When NiPdAs (space group #189) ([11-20] axis strained uniaxially by +2.4%) is calculated with PBE, the atomic volume is 14 Å³/atom.

We ran rev-vdW-DF2 on Ag2PbBiI (space group P3m1) and found that its atomic volume is 31 Å³/atom.

When Al5GaSb6 (space group #6) is calculated with PBEsol, the atomic volume is 29 Å³/atom.

We ran r2SCAN+rVV10 on CdI2-type magnesium diiodide (space group #164) (-1.6% (0001) biaxial strain) and found that its atomic volume is 34 Å³/atom. Experimentally, unstrained MgI2 (P-3m1) has a volume of 34.18 Å³/atom (150 K, diffraction).

We ran PBE on ordered InP0.75Sb0.25 (space group #38) ([010] axis strained uniaxially by -1.2%) and found that its atomic volume is 29 Å³/atom.

When Ge2Ga2Te5 (space group #164) is calculated with LDA, the atomic volume is 26 Å³/atom.

When HgMg2PAs (space group #156) is calculated with LDA, the atomic volume is 20 Å³/atom.

When GaInSeS (space group #156) (at 1 GPa) is calculated with PET-OMat-S+D3(BJ) (machine-learned potential), the atomic volume is 25 Å³/atom.

When Ni2PtTiSi4 (space group #6) ([001] axis strained uniaxially by +0.75%) is calculated with PET-OMat-S (machine-learned potential) (remark: doubtful: it relaxed to a cell whose proportions differ from the given one's by over 8%), the atomic volume is 14 Å³/atom.

We ran vdW-DF-C09 on Sc3Y2N5 (space group #166) and found that its atomic volume is 12 Å³/atom.

When Ni2Hf (space group #139) is calculated with PET-OMat-S (machine-learned potential), the atomic volume is 14 Å³/atom. In the lab, Ni2Hf (Fd-3m) shows a volume of 13.72 Å³/atom (diffraction).

We ran PBE+D3 on cubic dimagnesium germanide and found that its atomic volume is 21 Å³/atom.

When InCuNi (space group #156) is calculated with RPBE, the atomic volume is 15 Å³/atom.

We ran MACE-MPA-0 (machine-learned potential) on Sn2CSiO8 (space group #65) and found that its atomic volume is 12 Å³/atom.

We ran PET-OMAD-S (machine-learned potential) on purple gold (AuAl2) ([111] axis strained uniaxially by -1%) and found that its atomic volume is 18 Å³/atom. When unstrained AuAl2 (Fm-3m) is measured, the volume is 18.00 Å³/atom (diffraction).

When Pb2CGe (space group #115) is calculated with PET-OMAD-S (machine-learned potential), the atomic volume is 24 Å³/atom.

We ran PBE+D3 on Ga2In2Sb3P (space group #160) and found that its atomic volume is 30 Å³/atom.

We ran r2SCAN on ordered Sc0.6In0.4N (space group #166) and found that its atomic volume is 12 Å³/atom.

When tungsten disulphide (space group #194) (+3.6% (0001) biaxial strain) is calculated with optB88-vdW, the atomic volume is 20 Å³/atom. Experiment gives unstrained WS2 (P63/mmc) a volume of 17.68 Å³/atom (diffraction).

When GaS (space group R3m) is calculated with PET-MAD-S 1.6+D3(BJ) (machine-learned potential), the atomic volume is 21 Å³/atom. When GaS (P63/mmc) is measured, the volume is 21.57 Å³/atom (diffraction).

We ran MACE-MPA-0 (machine-learned potential) on Zn2MgO3 (space group #44) (at 15 GPa) and found that its atomic volume is 11 Å³/atom.

When Zn2SrN2 (space group #10) ([100] axis strained uniaxially by +0.8%) is calculated with r2SCAN, the atomic volume is 15 Å³/atom.

We ran PBEsol on Al6N5P (space group #8) and found that its atomic volume is 12 Å³/atom.

We ran PET-OMAD-S (machine-learned potential) on ordered Ga0.25Sc0.75N (space group #12) and found that its atomic volume is 11 Å³/atom.

When Sn3C2Ge (space group I-4m2) is calculated with PET-OMAD-S (machine-learned potential), the atomic volume is 20 Å³/atom.

When Sn5C (space group P3m1) is calculated with MACE-MPA-0 (machine-learned potential), the atomic volume is 29 Å³/atom.

We ran PET-MAD-S 1.6 (machine-learned potential) on Pb3SSe2 (space group #164) and found that its atomic volume is 29 Å³/atom.

When SnSSe (space group #12) ([010] axis strained uniaxially by -1%) is calculated with PBE+D3(BJ), the atomic volume is 24 Å³/atom.

We ran PBE on ordered K0.8Na0.2Cl (space group #166) (-1.2% (0001) biaxial strain) and found that its atomic volume is 30 Å³/atom.

We ran rigid-ion Morse (force field) on strontium titanium oxide (space group #38) (remark: doubtful) and found that its atomic volume is 12 Å³/atom. Experimentally, SrTiO3 (Pm-3m) has a volume of 11.85 Å³/atom (diffraction).

We ran PBE on Ga3Au3Sb2 (space group #25) and found that its atomic volume is 24 Å³/atom.

We ran PET-OMat-S (machine-learned potential) on CuTa (space group #187) and found that its atomic volume is 16 Å³/atom.